We ran PET-OMat-S (machine-learned potential) on Cs2Zn3N2S (P6/mmm) and found that its elastic constant C44 is 5.16 GPa.

When Cu3Au-type Pt3Zn is calculated with r²SCAN, the elastic constant C44 is 100.2 GPa, the Poisson's ratio (Hill average) is 0.356, the longitudinal speed of sound in a polycrystal is 4.284 km/s, the transverse speed of sound in a polycrystal is 2.028 km/s and the elastic Debye temperature is 276.8 K.

We ran SevenNet-l3i5 (machine-learned potential) on ScAlSb2 (P4/mmm) and found that its elastic constant C44 is 5.60 GPa, its Poisson's ratio (Hill average) is 0.361, its longitudinal speed of sound in a polycrystal is 3.811 km/s, its transverse speed of sound in a polycrystal is 1.778 km/s and its elastic Debye temperature is 203.2 K.

In experiments on CoSi2 (Fm-3m), the C44 is 84 GPa (single crystal, 298 K, ultrasonic). We ran GGA-PBE on CaF2-type CoSi2 and found that its elastic constant C44 is 84.80 GPa.

In experiments on AlN (P63mc), the C44 is 125 GPa, the Poisson's ratio is 0.238 (ceramic), the Vickers hardness is 12 GPa (wurtzite, ceramic, 298 K), the longitudinal speed of sound is 10127 m/s (wurtzite), the transverse speed of sound is 6.396 km/s (single crystal, average of measured single-crystal elastic constants) and the Debye temperature is 988 K (300 K). We ran SevenNet-l3i5 (machine-learned potential) on wurtzite AlN (P6_3mc) and found that its elastic constant C44 is 109.9 GPa, its Poisson's ratio (Hill average) is 0.257, its Vickers hardness (empirical estimate) is 17.34 GPa, its longitudinal speed of sound in a polycrystal is 10.47 km/s, its transverse speed of sound in a polycrystal is 5.989 km/s and its elastic Debye temperature is 901.0 K.

When Janus SnSSe is calculated with PBE+D3(BJ), the elastic constant C44 is 10.87 GPa.

We ran MACE-MPA-0+D3(BJ) (machine-learned potential) on wurtzite BP (P6_3mc) and found that its elastic constant C44 is 81.66 GPa.

When Li2ScTaIr4 (R-3m) is calculated with MACE-MPA-0 (machine-learned potential), the elastic constant C44 is 70.34 GPa.

In experiments on Pt (Fm-3m), the C44 is 76.5 GPa (single crystal, 300 K). When Pt (Fm-3m) is calculated with r²SCAN, the elastic constant C44 is 57.71 GPa.

Experiment gives Pd (Fm-3m) a longitudinal speed of sound of 4.599 km/s (298 K, quasi-isotropic) and a Debye temperature of 273 K (bulk value, not surface). Experiment gives Pd (fcc, Fm-3m) a Poisson's ratio of 0.39 and a transverse speed of sound of 1900 m/s. We ran EAM (force field) on hcp Pd (P6_3/mmc) and found that its elastic constant C44 is 28.57 GPa, its Poisson's ratio (Hill average) is 0.414, its longitudinal speed of sound in a polycrystal is 4.458 km/s, its transverse speed of sound in a polycrystal is 1.704 km/s and its elastic Debye temperature is 234.9 K.

When ordered Sc0.8Al0.2N (R-3m) is calculated with PET-MAD-S 1.6 (machine-learned potential), the elastic constant C44 is 160.2 GPa, the Poisson's ratio (Hill average) is 0.190, the longitudinal speed of sound in a polycrystal is 9.973 km/s, the transverse speed of sound in a polycrystal is 6.170 km/s and the elastic Debye temperature is 920.8 K.

We ran PET-OMat-S (machine-learned potential) on Zr3Ti2Ge3 (P63/mcm) and found that its elastic constant C44 is 65.98 GPa.

When LuTaO4 (I-4m2) is calculated with MACE-MPA-0 (machine-learned potential), the elastic constant C44 is 31.12 GPa, the Poisson's ratio (Hill average) is 0.369, the longitudinal speed of sound in a polycrystal is 5.401 km/s, the transverse speed of sound in a polycrystal is 2.459 km/s and the elastic Debye temperature is 338.8 K.

When ZrW3C2 (P6_3/mmc) is calculated with SevenNet-0 (machine-learned potential), the elastic constant C44 is 54.92 GPa.

We ran PET-OMat-S (machine-learned potential) on AgGaAl (R-3m) and found that its elastic constant C44 is 7.83 GPa.

When Sn3Ge2Si (P3m1) is calculated with LDA, the elastic constant C44 is 35.20 GPa.

We ran PET-MAD-S 1.6 (machine-learned potential) on Sc2GaN3 (I4/mmm) (same cell size and shape as Sc2AlN3) and found that its elastic constant C44 is 168.4 GPa.

When ordered Sn0.375Si0.625 (P3m1) is calculated with PET-OMAD-S (machine-learned potential), the elastic constant C44 is 24.89 GPa, the Poisson's ratio (Hill average) is 0.307, the Vickers hardness (empirical estimate) is 4.206 GPa, the longitudinal speed of sound in a polycrystal is 4.904 km/s, the transverse speed of sound in a polycrystal is 2.588 km/s and the elastic Debye temperature is 295.5 K.

We ran MACE-MPA-0 (machine-learned potential) on RbCuTaN2 (P-4m2) and found that its elastic constant C44 is 6.33 GPa.

We ran MACE-MPA-0 (machine-learned potential) on ZrMoCN (R3m) and found that its elastic constant C44 is 116.5 GPa.

When NaLaPb2O6 (P4/mmm) is calculated with MACE-MPA-0 (machine-learned potential), the elastic constant C44 is 37.73 GPa, the Poisson's ratio (Hill average) is 0.317, the longitudinal speed of sound in a polycrystal is 5.060 km/s, the transverse speed of sound in a polycrystal is 2.618 km/s and the elastic Debye temperature is 351.3 K.

As measured, SnO2 (P42/mnm) has a C44 of 103.1 GPa (single crystal, 300 K). When rutile SnO2 (P4_2/mnm) (initial structure: Imma) is calculated with GGA-PBEsol, the elastic constant C44 is 89.93 GPa and the energy relative to the rutile structure is -0.120 meV/atom.

When Ta2AsP (P-6m2) is calculated with MACE-MPA-0 (machine-learned potential), the elastic constant C44 is 149.5 GPa, the Poisson's ratio (Hill average) is 0.257, the longitudinal speed of sound in a polycrystal is 5.353 km/s, the transverse speed of sound in a polycrystal is 3.063 km/s and the elastic Debye temperature is 399.6 K.

When Hf4ZrN5 (R-3m) is calculated with PET-MAD-S 1.6 (machine-learned potential), the elastic constant C44 is 177.3 GPa, the Poisson's ratio (Hill average) is 0.255, the longitudinal speed of sound in a polycrystal is 5.670 km/s, the transverse speed of sound in a polycrystal is 3.249 km/s and the elastic Debye temperature is 472.9 K.

When Re2AuGa (P4/mmm) is calculated with PET-OMat-S (machine-learned potential), the elastic constant C44 is 155.1 GPa and the Poisson's ratio (Hill average) is 0.336.

When TiCoAgAl (P4mm) is calculated with MACE-MPA-0 (machine-learned potential), the elastic constant C44 is 68.32 GPa, the Poisson's ratio (Hill average) is 0.312, the longitudinal speed of sound in a polycrystal is 5.328 km/s, the transverse speed of sound in a polycrystal is 2.787 km/s and the elastic Debye temperature is 379.6 K.

We ran PET-OMat-S (machine-learned potential) on LiGd2ZnIn2 (P-6m2) and found that its elastic constant C44 is 26.94 GPa, its Poisson's ratio (Hill average) is 0.257, its longitudinal speed of sound in a polycrystal is 3.362 km/s, its transverse speed of sound in a polycrystal is 1.922 km/s and its elastic Debye temperature is 220.7 K.

We ran PET-OMAD-S (machine-learned potential) on Ga3P2Bi (I-4m2) and found that its elastic constant C44 is 41.34 GPa, its Poisson's ratio (Hill average) is 0.290, its longitudinal speed of sound in a polycrystal is 4.238 km/s, its transverse speed of sound in a polycrystal is 2.304 km/s and its elastic Debye temperature is 267.5 K.

We ran PET-MAD-S 1.6 (machine-learned potential) on Al5GaP6 (P31m) (same cell size and shape as Al5GaAs6) and found that its elastic constant C44 is 37.99 GPa, its Poisson's ratio (Hill average) is 0.171, its longitudinal speed of sound in a polycrystal is 6.894 km/s, its transverse speed of sound in a polycrystal is 4.344 km/s and its elastic Debye temperature is 501.0 K.

When MgCoO2 (R-3m) is calculated with PET-OMat-S (machine-learned potential), the elastic constant C44 is 95.54 GPa.

When Ni2Ag2CdGe (P-6m2) is calculated with PET-OMat-S (machine-learned potential), the elastic constant C44 is 21.64 GPa, the Poisson's ratio (Hill average) is 0.373, the longitudinal speed of sound in a polycrystal is 4.064 km/s, the transverse speed of sound in a polycrystal is 1.829 km/s and the elastic Debye temperature is 246.9 K.

Experiment gives InAs (F-43m) a Poisson's ratio of 0.3, a longitudinal speed of sound of 4.28 km/s, a transverse speed of sound of 2.35 km/s and a Debye temperature of 262 K. Experiment gives InAs (sphalerite, F-43m) a Vickers hardness of 3.3 GPa. When wurtzite InAs (P63mc) is calculated with WC (remark: doubtful), the elastic constant C44 is 20.76 GPa, the Poisson's ratio (Hill average) is 0.307, the Vickers hardness (empirical estimate) is 3.772 GPa, the longitudinal speed of sound in a polycrystal is 4.003 km/s, the transverse speed of sound in a polycrystal is 2.112 km/s and the elastic Debye temperature is 231.1 K.